When B19 MoIr (space group Pmma) (-2% uniaxial deformation along [010]) is calculated with r²SCAN, the cell parameter a is 4.455 Å, the cell length b is 2.706 Å, the cell length c is 4.848 Å, the ρ_calc is 16.37 g/cm3, the ⟨d_NN⟩ is 2.706 Å and the distance from molybdenum to the closest atom in its first coordination shell is 2.706 Å. As measured, MoIr (Pmma) has a = 4.429, b = 2.752, c = 4.804 Å (diffraction, on the paper's own axes).

We ran GGA-PBEsol on tetragonal Hg3 Mg1 Se1 Te3 (space group P4/mmm) and found that its cell parameter a is 5.935 Å, its cell length c is 5.887 Å, its ρ_calc is 8.710 g/cm3 and its ⟨d_NN⟩ is 2.944 Å.

We ran GGA-PBE on monoclinic Cr4 Ho7 Sn13 (space group Pm) and found that its cell parameter a is 11.51 Å, its cell length b is 4.450 Å, its cell length c is 11.57 Å and its β (conventional cell) is 90.10 deg.

When tetragonal Al1 As3 In2 (space group I4̄m2) (-3% uniaxial deformation along [110]) is calculated with r²SCAN, the cell parameter a is 4.173 Å, the cell length c is 18.08 Å, the ρ_calc is 5.082 g/cm3, the ⟨d_NN⟩ is 2.549 Å, the distance from aluminum to the closest atom in its first coordination shell is 2.481 Å and the longest Al bond length in the first coordination shell is 2.481 Å.

When rhombohedral cobalt aluminide (space group R3̄m) ((0001) plane strained biaxially by -0.5%) is calculated with GGA-PBE, the cell parameter a is 2.696 Å, the cell length c is 24.55 Å, the ρ_calc is 5.538 g/cm3, the ⟨d_NN⟩ is 2.470 Å, the distance from aluminum to the closest atom in its first coordination shell is 2.502 Å and the longest Al bond length in the first coordination shell is 2.852 Å. When unstrained CoAl (cubic, Pm-3m) is measured, the density is 6.04 g/cm³ (theoretical density).

When monoclinic O4 Si1 Sn1 (space group P2₁) ((001) plane strained biaxially by +1%) is calculated with GGA-PBEsol, the cell parameter a is 5.309 Å, the cell length b is 8.940 Å, the cell length c is 5.289 Å, the ρ_calc is 3.200 g/cm3, the ⟨d_NN⟩ is 1.677 Å and the distance from silicon to the closest atom in its first coordination shell is 1.614 Å.

When orthorhombic C4 Co1 Sc3 (space group Immm) ((001) plane strained biaxially by +4.5%) is calculated with GGA-PBEsol, the cell parameter a is 3.560 Å, the cell length b is 4.484 Å, the cell length c is 11.55 Å, the ρ_calc is 4.356 g/cm3, the ⟨d_NN⟩ is 1.874 Å and the distance from cobalt to the closest atom in its first coordination shell is 2.067 Å. When C4 Co1 Sc3 (high-temperature orthorhombic, Immm) is measured, a = 3.395, b = 4.375, c = 11.997 Å (single crystal, 300 K, single-crystal X-ray diffraction, on the paper's own axes).

When orthorhombic Hg1 Mn2 Sn1 (space group Pmmm) ((100) plane strained biaxially by +4.5%) is calculated with GGA-PBE, the cell parameter a is 2.993 Å, the cell length b is 3.945 Å, the cell length c is 6.404 Å, the ρ_calc is 9.425 g/cm3, the ⟨d_NN⟩ is 2.943 Å and the distance from tin to the closest atom in its first coordination shell is 2.937 Å.

When monoclinic F2 Fe1 O2 Sb1 (space group C2/c) (at 6 GPa) is calculated with r²SCAN, the cell parameter a is 11.72 Å, the cell length b is 4.837 Å, the cell length c is 5.336 Å, the ρ_calc is 5.636 g/cm3, the ⟨d_NN⟩ is 1.944 Å and the distance from antimony to the closest atom in its first coordination shell is 1.999 Å. As measured, F2 Fe1 O2 Sb1 (C2/c) has a = 11.913, b = 4.96, c = 5.5 Å (single crystal, 293 K, single-crystal X-ray diffraction, on the paper's own axes).

When Ag12Sn3Sb (space group Pmm2) is calculated with GGA-PBEsol, the cell parameter a is 4.752 Å, the cell length b is 5.973 Å, the cell length c is 10.29 Å, the ρ_calc is 10.07 g/cm3 and the ⟨d_NN⟩ is 2.918 Å.

We ran GGA-PBEsol on orthorhombic Ge1 O8 Si1 Sn2 (space group Pmmm) ((001) plane strained biaxially by +1%) and found that its cell parameter a is 3.036 Å, its cell length b is 6.478 Å, its cell length c is 6.512 Å, its ρ_calc is 6.043 g/cm3, its ⟨d_NN⟩ is 1.917 Å and its distance from tin to the closest atom in its first coordination shell is 1.974 Å.

We ran GGA-PBE on monoclinic Al5 Co1 (space group P2/m) ((001) plane strained biaxially by +2%) and found that its cell parameter a is 4.855 Å, its cell length b is 2.895 Å, its cell length c is 6.415 Å, its ρ_calc is 3.570 g/cm3, its ⟨d_NN⟩ is 2.601 Å and its distance from cobalt to the closest atom in its first coordination shell is 2.551 Å.

When orthorhombic F8 Hf1 Na3 (space group Cmcm) is calculated with GGA-PBE, the cell parameter a is 7.518 Å, the cell length b is 14.43 Å, the cell length c is 7.109 Å, the ρ_calc is 3.441 g/cm3, the ⟨d_NN⟩ is 2.082 Å and the distance from hafnium to the closest atom in its first coordination shell is 1.992 Å.

When trigonal Ga1 N3 Sc2 (space group P3m1) is calculated with GGA-PBE, the cell parameter a is 3.456 Å, the cell length c is 15.73 Å, the ρ_calc is 4.117 g/cm3 and the ⟨d_NN⟩ is 2.036 Å.

We ran r²SCAN on Sn6PbSi3 (space group Cm) and found that its cell parameter a is 22.86 Å, its cell length b is 4.428 Å, its cell length c is 6.289 Å, its ρ_calc is 5.436 g/cm3, its ⟨d_NN⟩ is 2.594 Å and its β (conventional cell) is 105.6 deg.

When rhombohedral Ga1 Mo3 Sn1 Zr3 (space group R3) is calculated with GGA-PBEsol, the cell parameter a is 7.430 Å, the cell length c is 8.985 Å, the ρ_calc is 8.698 g/cm3, the ⟨d_NN⟩ is 2.644 Å, the distance from tin to the closest atom in its first coordination shell is 2.885 Å and the longest Sn bond length in the first coordination shell is 3.002 Å.